Calculated properties

Compound & Symmetry & System & Theory & Remark & Result & experimental value \\
\hline
Bi1 Br1 Mg1 S2 & C2/m & - & DFT (PBEsol) & - & static k value 23 & - \\
YGeBi & Cmcm & - & hybrid DFT (HSE06) & - & V/N 25 Å³/atom & - \\
Mg2SnPbPAs3 & P1 & - & LAK & - & ΔHf -0.3 eV atom⁻¹ & - \\
chalcopyrite CdGeAs2 & I-42d & +3% uniaxial strain along [110], other dimensions held & DFT (r2SCAN) & - & mean nearest-neighbour distance 2.510 Å; min. As–1NN distance 2.459 Å; largest As–ligand distance in the first coordination shell 2.695 Å & - \\
Co2 Ge2 Sc1 Zn1 & P-3m1 & - & DFT (LDA) & - & electronic density of states near the Fermi level (within about 0.2 eV) 0.578 states/eV per atom & - \\
Sr2Y2CuAgSe6 & Amm2 & - & hybrid DFT (HSE06) & without LO-TO splitting & maximum zone-center phonon frequency (no LO-TO splitting) 201 cm⁻¹ & - \\
Ir3 Mg2 Zn3 & Amm2 & - & r2SCAN+SOC & doubtful: it includes the strain energy of another functional's geometry & ΔHf -0.3 eV atom⁻¹ & - \\
Mg2RuPtCu4 & I4/mmm & - & hybrid DFT (HSE06) & - & calculated energy band gap 0.0 eV & - \\
La1 S2 Sc1 & R-3m & using the LaYS₂ cell parameters & DFT (r2SCAN) & - & electron-phonon resistivity at 300 K 39 μΩ·cm & - \\
Be1 Cd4 Te5 & I-4 & at 2 gigapascals & DFT (PBEsol) & - & lowest Γ-point phonon frequency excluding acoustic modes (imaginary reported as negative) 41.84 cm⁻¹ & - \\
Al2 Ge1 N4 Zn1 & I-42m & - & hybrid DFT (HSE06) & - & lowest Γ-point phonon frequency excluding acoustic modes (imaginary reported as negative) 196.5 cm⁻¹ & - \\
ordered K₀.₅Rb₁.₅In₂PbSn & I4mm & - & DFT (r2SCAN) & - & density 5.394 g/cc; mean nearest-neighbour distance 3.269 Å; length of lattice vector a 6.984 Å; c 17.76 Å; mean interatomic distance between rubidium and its 9 nearest neighbouring atoms 3.832 Å; mean interatomic distance between potassium and its 9 nearest neighbouring atoms 3.757 Å & - \\
Ca1 O1 S1 Zn1 & P6₃mc & -1.5% uniaxial deformation along [11-20] & r2SCAN+D3(BJ) & - & strain energy 1.313 meV/atom; uniaxial stress σ (positive in tension) -1.659 GPa & - \\
TiClI3 & P63mc & at 3 GPa & MACE-MPA-0+D3(BJ) (machine-learned potential) & - & V/N 34 Å³/atom & - \\
Br1 Cs1 O3 & R3m & - & DFT (LDA) & - & V/N 17 Å³/atom & - \\
tetragonal beta-Bi₂O₃ & - & - & DFT (PBEsol) & - & calculated energy band gap 1.4 eV & band gap 2.58 eV (β, tetragonal) \\
argutite (GeO₂) & - & +2% (110) biaxial strain & PET-OMAD-S (machine-learned potential) & - & V/N 10 Å³/atom & unstrained GeO2 (P42/mnm): volume 9.22 Å³/atom (diffraction) \\
La2 O6 Sn1 Sr1 & R-3 & -3% uniaxial deformation along [11-20] & DFT (r2SCAN) & - & calculated energy band gap 4.4 eV & - \\
KAu2PSe4 & I222 & at 1.5 GPa & HISS & - & calculated direct band gap 1.890 eV & - \\
NaC2N2Br & C2/m & - & PET-MAD-S 1.6 (machine-learned potential) & - & V/N 19 Å³/atom & - \\
Al1 Ga1 In4 N6 & Pm & - & GFN1-xTB (tight binding) & without LO-TO splitting & maximum zone-center phonon frequency (no LO-TO splitting) 482 cm⁻¹ & - \\
V2MoTe6 & C2/m & -1.5% uniaxial strain along [010] & HSE06+D3(BJ) & - & V/N 22 Å³/atom & - \\
Cd2 Ge1 Sc1 & P4/mmm & - & DFT (LDA) & - & lowest Γ-point phonon frequency excluding acoustic modes (imaginary reported as negative) 75.75 cm⁻¹ & - \\
L12 TaRh₃ & Pm-3m & shear strain of +4.5% between the [110] and [001] directions & PET-OMat-S (machine-learned potential) & without LO-TO splitting & maximum zone-center phonon frequency (no LO-TO splitting) 241 cm⁻¹ & - \\
columbite-type SnO₂ & - & - & hybrid DFT (HSE06) & - & calculated energy band gap 3.1 eV & SnO2 (Pbcn): band gap 3.74 eV (film, optical transmission) \\
Pd1 Pt1 Se4 & C2/m & -0.75% (100) biaxial strain & r2SCAN+D3(BJ) & - & lowest Γ-point phonon frequency excluding acoustic modes (imaginary reported as negative) 89.50 cm⁻¹ & - \\
Ag2 Al1 F6 K1 & Fm-3m & - & HSE06+BSE & - & Eb (lowest direct exciton) 2.696 eV & - \\
Nb2 Pt1 S8 Ti1 & P3m1 & -1.2% (0001) biaxial strain & HSE12s+SOC & - & calculated energy band gap 0.0 eV & - \\
Ga1 Zr5 & P4/mmm & - & MACE-MPA-0 (machine-learned potential) & - & B0 95 GPa & - \\
Mn & Pm-3n & - & hybrid DFT (HSE06) & - & calculated energy band gap 0.0 eV & Mn (β, P4132): band gap 0 eV (metallic, no gap) \\
MgTe & R3m & at 1.5 GPa & TASK & - & calculated direct band gap 4.922 eV & MgTe (F-43m) at ambient pressure: band gap 3.6 eV \\
M'-YTaO4 & P2/c & - & DFT (r2SCAN) & - & Y-site bond length averaged over the 8 nearest neighbours 2.372 Å & - \\